First-principles data

When trigonal Ga2NSb (P3m1) (at 5 GPa) is calculated with PET-OMat-S (machine-learned potential), the lowest optical phonon at the zone centre (negative if imaginary) is 36.35 cm⁻¹.

When orthorhombic Li2SiS2Se (Imm2) is calculated with PBEsol, the calculated smallest direct gap is 1.905 eV.

When rhombohedral RbO3I (R3m) (on the lattice of KO3I) is calculated with r2SCAN, the mean distance from the Rb site to its 12 nearest neighbours is 3.170 Å.

We ran PBEsol+SOC on Pd6FeAl2 (Fmmm) and found that its density of states within about 0.2 eV of the Fermi level is 0.668 states/eV per atom, its largest spin moment on one atom is 3.114 μB and its largest orbital moment on one atom, in size is 0.045 μB.

We ran PBEsol on tetragonal UNiP2 (P4/nmm) (+1.5% biaxial strain in the (001) plane, other dimensions held) and found that its net moment is 0.28 μB per atom.

We ran LDA on tetragonal YTi2N3 (I4/mmm) (-1% biaxial strain in the (001) plane) (remark: doubtful: the average over energy may be far from the value at the Fermi level itself, and can even change the other way) and found that its density of states within about 0.2 eV of the Fermi level is 0.408 states/eV per atom.

We ran HSE06 on triclinic LiCd2GaSe3S (P1) and found that its density is 4.670 g/cm³, its mean distance to the nearest neighbour is 2.433 Å, its lattice constant a is 7.124 Å, its lattice constant b is 7.132 Å and its lattice constant c is 8.408 Å.

When hexagonal Y2N (P6_3mc) is calculated with OFR2, the density of states within about 0.2 eV of the Fermi level is 0.919 states/eV per atom.

We ran PET-OMat-S (machine-learned potential) on tetragonal RuCuAl3 (I4mm) and found that its lowest optical phonon at the zone centre (negative if imaginary) is 132.9 cm⁻¹.

We ran MACE-MPA-0 (machine-learned potential) on rhombohedral Y6IrO12 (R-3) and found that its elastic constant C44 is 65.44 GPa, its Poisson's ratio (Hill average) is 0.313, its longitudinal speed of sound in a polycrystal is 6.199 km/s, its transverse speed of sound in a polycrystal is 3.236 km/s and its elastic Debye temperature is 448.5 K.

In experiments on V2O5 (beta, monoclinic high-pressure polymorph, P21/m), a = 7.114 Å (powder, crystal structure data from earlier work, on the paper's own axes). In experiments on unstrained V2O5 (Pmmn), the density is 3.357 g/cm³. When beta-vanadium pentoxide (P2_1/m) (+1% biaxial strain in the (001) plane) is calculated with r²SCAN+D3(BJ), the lattice constant a is 6.320 Å, the lattice constant b is 3.584 Å, the lattice constant c is 6.962 Å, the density is 3.830 g/cm³, the mean distance to the nearest neighbour is 1.703 Å and the shortest distance from V to its first shell of neighbours is 1.576 Å.

When Fe3Co4Si (Cmmm) is calculated with PBEsol+DMFT, the calculated band gap is 0.00 eV.

When cubic lanthanum titanium trioxide (at 16 GPa) is calculated with PBEsol+DMFT, the largest lasting moment of a d shell in the paramagnet is 0.175 μB, the largest instantaneous moment of a d shell is 1.316 μB and the mass enhancement of the quasiparticles is 1.263.

When cubic CaLa2O4 (Fd-3m) is calculated with r2SCAN, the energy of formation is -3.39 eV per atom.

We ran HSE06 on trigonal MgCdS2 (P3m1) (on the lattice of MgZnS2) and found that its calculated smallest direct gap is 3.383 eV and its hole mass (harmonic mean over directions) is 0.571 m_e.

We ran PET-OMat-S (machine-learned potential) on La4AsTe3 (R-3m) and found that its volume is 32.9 Å³ per atom.

When monoclinic HgZn4S2Te3 (Cm) is calculated with PET-OMAD-S (machine-learned potential), the bulk modulus is 54 GPa.

We ran WC on RbBaRhF6 (F-43m) (remark: doubtful) and found that its hole mass (harmonic mean over directions) is 6.052 m_e.

We ran LDA on rhombohedral Mg4ZnS5 (R3m) (+0.75% uniaxial strain along [11-20]) and found that its mean electron mass is 0.23 electron masses.

When rhombohedral SnGeSeTe (R-3m) (R-3m order with 38% unlike pairs) is calculated with revTPSS, the density of states within about 0.4 eV of the Fermi level is 0.082 states/eV per atom.

We ran MS-PBEl on tetragonal VNi2 (I4/mmm) and found that its density of states within about 0.2 eV of the Fermi level is 0.580 states/eV per atom and its mean Fermi velocity is 2.918 10⁵ m/s.

We ran PET-OMat-S (machine-learned potential) on monoclinic Sr3Al2Cd4 (C2/m) (remark: without LO-TO splitting) and found that its top optical phonon is 227 cm⁻¹.

When hexagonal TlCoCl3 (thallium cobalt trichloride) (P6_3/mmc) (spins up-down-up-down) is calculated with AM05, the net moment is 0.00 μB per atom.

We ran HSE06 on Ga (Pa-3) (remark: doubtful) and found that its density of states within about 0.2 eV of the Fermi level is 0.355 states/eV per atom.